{"compound": "ordered Hf0.5Zr0.5O2", "space_group": "Pc", "method": "MACE-MPA-0 (machine-learned potential)", "volume [Å³/atom]": 11.5}
{"compound": "Ga2Pd2Sm", "space_group": "I4/mmm", "method": "LDA", "volume [Å³/atom]": 17.8, "lab value": "volume = 18.52 Å³/atom (298 K, diffraction)"}
{"compound": "ordered CsSn0.5Ge0.5Br1.5Cl1.5", "space_group": "Pmmm", "method": "PBEsol", "volume [Å³/atom]": 33.1}
{"compound": "BCo", "space_group": "Pnma", "method": "PET-OMat-S (machine-learned potential)", "volume [Å³/atom]": 7.8, "lab value": "volume = 7.86 Å³/atom (diffraction)"}